crystal & symmetry & system & functional & result & observed \\
\hline
tetragonal Fe$_2$Zn$_2$OTe$_3$ & P$\bar{4}$m2, tetragonal & - & r2SCAN meta-GGA & cell volume per atom 23 Å3/atom & - \\
monoclinic lithium iron oxide (Li$_5$Fe$_7$O$_{12}$) & C2, monoclinic & - & r2SCAN+U & calculated E$_g$^dir 1.14 eV & - \\
orthorhombic strontium lanthanum yttrium oxide (SrLa$_2$Y$_2$O$_7$) & Cmc2$_1$, orthorhombic & - & HSE06 hybrid DFT & cell volume per atom 16 Å3/atom & - \\
Sn3Se4 & Cmmm & - & r2SCAN+rVV10 & total magnetic moment per atom 0.0 μ_B/atom & - \\
Hg3Ga2Se6 & R3 & - & r2SCAN+rVV10 & total magnetic moment per atom 0.0 μ_B/atom & - \\
(01$\bar{1}$5)-oriented μ-Fe$_6$Ta$_7$ surface & - & - & r2SCAN meta-GGA & work function Φ 4.1 eV & - \\
Fe5B3 & I4/mcm & - & r2SCAN meta-GGA & shear modulus of elasticity 149 GPa; Young modulus 367 GPa & - \\
tetragonal titanium tin oxide (TiSn$_2$O$_6$) & P4$_2$/mnm, tetragonal & - & a learned potential, Reuss's bound at 300 K, on a structure that the potential relaxed and DFT didn't & Reuss bulk modulus at 300 K from a machine-learning interatomic potential 219.1 GPa & - \\
Chevrel phase Mo$_6$LuS$_8$ & - & - & PBEsol+DMFT at 600 K with a fixed double counting, paramagnetic & calculated paramagnetic-phase band gap from dynamical mean-field theory 0.0 eV; m*/m$_{DFT}$ from DMFT 1.10; DMFT Sommerfeld coefficient per mole of formula units 14.8 mJ/(mol K²); largest equal-time local moment along one axis in DMFT 1.70 μB; maximum persistent local magnetic moment along one axis in the paramagnetic state (DMFT) 0.10 μB & band gap 0 eV (PbMo6S8 type, a metal, no gap) \\
Tutton salt Rb$_2$Zn(SO$_4$)$_2$·6H$_2$O & - & - & r2SCAN+U+rVV10 & density ρ 2.71 g/cc; formation energy ΔE$_{cp}$ relative to the most competing phases -9 meV per atom & density 2.5905 g/cm³ (293 K) \\
half-Heusler SnPdZr & - & - & r2SCANh & heat of formation -0.9 eV atom⁻¹ & - \\
cubic iron germanide (Fe$_{13}$Ge$_3$) & Pm$\bar{3}$m, cubic & (111) surface & r2SCAN meta-GGA & surface energy γ 2.1 J/m2 & - \\
pyrostilpnite silver thioantimonite & - & - & HSE06 hybrid DFT & E (HSE06) 24 GPa; shear modulus of elasticity 10 GPa; modulus of volume elasticity 19 GPa; minimum single-crystal shear modulus G$_{min}$ 6.6 GPa; linear-to-volume compressibility ratio β$_{min}$/β$_V$ 27.7 % & - \\
ZrRhSb & F-43m & - & r2SCAN+rVV10 & K$_0$ 153 GPa & - \\
chalcopyrite silver gallium telluride & - & - & the RPA on the volume (on r2SCAN's orbitals) & RPA atomic volume 30.25 Å3/atom & volume 29.51 Å³/atom (diffraction) \\
rhombohedral ordered BeTe$_{0.5}$Se$_{0.5}$ & R3m, rhombohedral & - & r2SCAN meta-GGA & heat of formation -0.7 eV atom⁻¹ & - \\
FeO & C2/m & - & the RPA on the spins' coupling (on r2SCAN+U's orbitals) & FM stabilisation energy in the random-phase approximation (RPA) -60 meV per magnetic atom & - \\
hexagonal Dy-Zn-Ga compound DyZnGa & P6$_3$/mmc, hexagonal & - & r2SCAN meta-GGA & elongation at peak tensile stress 12 %; ideal tensile strength along the c axis 6.35 GPa & - \\
tetragonal Na$_7$O$_2$Cl$_3$ & I4/mmm, tetragonal & - & HSE06 hybrid DFT & calculated band gap 3.6 eV & - \\
ilmenite-type VCuO$_3$ & R$\bar{3}$, rhombohedral & - & r2SCAN+U & K$_0$ 147 GPa & - \\
orthorhombic manganese iron boride (MnFe$_2$B$_4$) & Immm, orthorhombic & (110) surface & r2SCAN+rVV10 & surface energy γ 2.4 J/m2 & - \\
ScNi3Si2 & C2/m & - & r2SCAN meta-GGA & K$_0$ 168 GPa & - \\
Tc2Co3Al & Cmmm & no spin & r2SCAN meta-GGA & cell volume per atom 12 Å3/atom & - \\
trigonal CrBiTeO$_6$ & P$\bar{3}$1c, trigonal & - & PBEsol+DMFT at 600 K, paramagnetic & instantaneous on-site magnetic moment m$_{inst}$ (DMFT) 3.063 μB; DMFT local moment m$_{loc}$ on long timescales 2.92 μB; calculated paramagnetic-phase band gap from dynamical mean-field theory 2.5 eV & - \\